[DFT (r2SCAN)] Ge1 Rh3 Zn2 [P3̄m1, #164]: ΔHf = -0.57 eV/atom
[an estimate of Eu²⁺'s light (r²SCAN+U ΔSCF and a learned potential's force constants)] Sr3PO4N [P63mc]: estimated energy difference between the Eu(II) absorption and emission maxima = 0.38 eV, predicted full width at half maximum of Eu²⁺ emission at 300 K = 253 meV
[DFT (r2SCAN)] Al4 Gd1 Ni1 [Cmcm, #63], H interstitial: E_bind (single H interstitial) = -0.17 eV, volume occupied by a single inserted H atom = 3.3 Å3, ΔM_tot of the cell on adding one H atom = 0.01 μ_B
[DFT (r2SCAN)] La2 Li1 Rh2 (100) [P4/mbm, #127], alternative termination: specific surface energy = 0.68 J m⁻²
[DFT (r2SCAN)] WReSiB [I41/amd]: ΔHf = -0.35 eV/atom
[HSE (33% exact exchange) defect and phase energies in mass action] Cu- and Cl-doped ZnTe (N_Cu = 10^20.6 cm⁻³, N_Cl = 10^16 cm⁻³, T_growth = 1000 °C, anion share = 1): log10 dopant solubility [cm^-3] = 20.56, supersaturation (μ − μ_sat) = 0.00902 eV
[DFT (PBEsol)] 2H-AlGaN₂ with a thickness of 2.6 µm and a doping density of 1 × 10¹⁶ cm⁻³: energy relative to the phase-separated binaries = 7.9 meV/atom
[r²SCAN+rVV10] Ag1 Co1 S2 [R3m, #160]: total magnetic moment per atom = 0.00 μ_B/atom
[DFT (r2SCAN)] Ge5 Pd3 Pr2 [Ibam, #72]: calculated density = 8.32 g/cm³, energy above the lowest-energy combination of other phases = -10 meV/atom, Fermi-level density of states = 0.30 per eV per atom
[r²SCAN+rVV10] Cr2 O16 Pb5 V2 [C2, #5]: calculated band-gap energy = 2.43 eV
[r²SCAN+rVV10] Ni1 O4 Pd1 [P2/m, #10]: calculated band-gap energy = 1.09 eV
[DFT (r2SCAN)] O1 Sn1 [P2₁3, #198]: calculated density = 6.16 g/cm³, energy above the lowest-energy combination of other phases = 150 meV/atom, E_coh = 4.30 eV/atom [experimental value: O1 Sn1 (P4/nmm): density = 6.45 g/cm³ (given as specific gravity), cohesive energy = 837.1 kJ/mol (enthalpy of atomisation at 298.15 K)]
[VASP (PBEsol with hybrid band edges)] Be-doped GaAs (10^18.85 cm⁻³) grown at 800 °C with an anion share of 0.5 (remark: in holes, at the solubility limit): log10 doping limit (cm⁻³) = 19.95
[DFT (PBEsol)] Lu2 Pd2 Sm1 [R3̄, #148], compare: mixture (remark: 4f levels left out): PBEsol equilibrium volume = 22.79 A^3/atom, energy of formation ΔEf (GGA-PBEsol) = -0.674 eV/atom
[DFT (r2SCAN)] H6 Mg1 Sr2 [P3̄m1, #164]: total magnetic moment per atom = 0.00 μ_B/atom
[RPBE] ErRuSi [Pnma], (101) surface: nitrogen adsorption energy calculated with the RPBE functional = -0.74 eV
[DFT (r2SCAN)] Ca1 Co1 Ge1 [Pnma, #62]: atomic volume = 18.4 A^3/atom
[VASP (PBEsol with hybrid band edges)] As-doped CdTe (10^17.6 cm⁻³) grown at 500 °C with an anion share of 0.1: decimal logarithm of the hole number density per cubic centimetre = 16.61, acceptor level measured from the valence-band edge = 0.0729 eV, log10 dopant solubility [cm^-3] = 17.88, supersaturation (μ − μ_sat) = -0.0665 eV
[r²SCAN+rVV10] ZnAl2Se4 [I-4], (102) surface, atoms: as cut: VBM depth below vacuum (semi-local functional) = 5.86 eV, electron affinity at the semilocal level = 2.96 eV
[our DFT code (r²SCAN)] Be-doped AlAs (10^18.4 cm⁻³) grown at 450 °C with an anion share of 0.55: decimal logarithm of the hole number density per cubic centimetre = 18.20, acceptor level measured from the valence-band edge = 0.0578 eV, supersaturation (μ − μ_sat) = 0.0460 eV
[DFT (r2SCAN)] cubic BaTiO₃: total magnetic moment per atom = 0.00 μ_B/atom
[hybrid DFT (HSE06)] A-type Sc₂O₃: calculated band-gap energy = 5.16 eV [experimental value: Sc2O3 (Ia-3): band gap = 6.3 eV]
[r²SCAN+rVV10] Ca1 Cl40 Dy7 Na17 [P1, #1]: calculated density = 2.88 g/cm³, energy above the lowest-energy combination of other phases = 33 meV/atom
[DFT (PBE)] Cu1 Si2 Zr1 [P4/nmm, #129]: total magnetic moment per atom = 0.00 μ_B/atom
[DFT (r2SCAN)] PaAu2In [Fm-3m]: calculated density = 14.21 g/cm³, energy above the lowest-energy combination of other phases = 5 meV/atom, E_coh = 4.38 eV/atom, Fermi-level density of states = 0.53 per eV per atom
[DFT (r2SCAN)] B1 Nb1 S1 [R3̄m, #166]: ΔHf = -1.04 eV/atom
[DFT (PBE)] Hg2 Mg1 [I4/mmm, #139]: total magnetic moment per atom = 0.00 μ_B/atom
[DFT (r2SCAN)] As1 Zr1 (100) [Fm3̄m, #225]: specific surface energy = 0.66 J m⁻²
[DFT (r2SCAN)] C7 Ge1 Si6 [Cmc2₁, #36]: atomic volume = 10.6 A^3/atom
[VASP (mBJ)] AlGa₃As₂P₂ with a thickness of 1.5 µm and a doping concentration of 1 × 10¹⁵ cm⁻³: voltage at breakdown = 73.7 V, electron impact ionization threshold = 3.23 eV
[VASP (PBEsol with hybrid band edges)] crystal of GaSe grown under hydrogen at 10^0 bar, anion share 1 and a temperature of 800 °C, with cadmium doping of 10^17.55 per cm³ (remark: in holes, at the solubility limit): log10 doping limit (cm⁻³) = 16.46
[DFT (PBEsol)] B6 Mo1 Nb1 Ti1 [P6̄m2, #187]: calculated band-gap energy = 0.00 eV